LaCuSb (#194), same cell size and shape as LaAuSb; DFT-r2SCAN; theoretical band gap 0.00 eV
ordered Hg₀.₅Mg₀.₂₅Zn₀.₂₅Se (#42); DFT-HSE06; volume per atom 27.0 Å^3/atom
cubic cobalt monoxide (#225), (110)-plane biaxial strain: -1.6%; rigid-ion Morse (force field) (remark: not the ground state); volume per atom 9.3 Å^3/atom; vs experiment: unstrained CoO (Fm-3m): volume = 9.71 Å³/atom (diffraction)
LaScPtFeZn₄ (#38); PET-OMat-S (machine-learned potential); volume per atom 18.5 Å^3/atom
MnNiSi (#8); DFT-PBEsol; DOS within ~0.4 eV of E_F 0.643 states/eV per atom; largest single-site spin moment (m_max) 1.976 Bohr magnetons
SrB2S4 (R-3); AM05; theoretical minimum vertical band gap 2.940 eV
ordered Ga₀.₂₅Al₀.₇₅P (#25), (100)-plane biaxial strain: -0.75%; DFT-PBEsol; strain energy 1.362 meV per atom; average in-plane normal stress (+ tensile, − compressive) -1.359 GPa
Fe₂AuNi₄ (#44); DFT-HSE06; magnetic moment 1.34 μ_B/atom